At the PBEsol level, tetragonal CuNaFrPo₂ (space group I-4m2) (remark: without LO-TO splitting) shows a highest-frequency Γ mode without LO–TO splitting of 220 cm-1.
Experimentally, unstrained N2 (Pa-3) has a highest zone-centre phonon of 2328 cm⁻¹ (Raman). At the LDA level, N (space group P63/mmc) (+3% uniaxial strain along [11-20]) (remark: without LO-TO splitting) shows a highest-frequency Γ mode without LO–TO splitting of 2289 cm-1.
According to PBEsol, rhombohedral Al₄CuRu (space group R-3m) (remark: without LO-TO splitting) has a highest-frequency Γ mode without LO–TO splitting of 315 cm-1.
According to r2SCAN, cubic YGd₃O (space group Pm-3m) (at 0.5 GPa) (remark: without LO-TO splitting) has a highest-frequency Γ mode without LO–TO splitting of 225 cm-1.
At the PBEsol level, V2TaMoSi4 (space group Pmm2) (remark: without LO-TO splitting) shows a highest-frequency Γ mode without LO–TO splitting of 433 cm-1.
At the PBEsol level, monoclinic ordered Si₀.₅Sn₀.₂₅Ge₀.₂₅ (space group Cc) (-2% strain applied along the [001] axis) (remark: without LO-TO splitting) shows a highest-frequency Γ mode without LO–TO splitting of 492 cm-1.
According to PBEsol, TaNiSi4 (space group R-3m) (remark: without LO-TO splitting) has a highest-frequency Γ mode without LO–TO splitting of 414 cm-1.
When unstrained C (diamond, Fd-3m) is measured, the highest zone-centre phonon is 1332 cm⁻¹ (single crystal, T2g, Raman). According to GFN1-xTB (tight binding), C (space group Fd-3m) (+3.38% shear strain between [001] and [110]) (remark: without LO-TO splitting) has a highest-frequency Γ mode without LO–TO splitting of 1354 cm-1.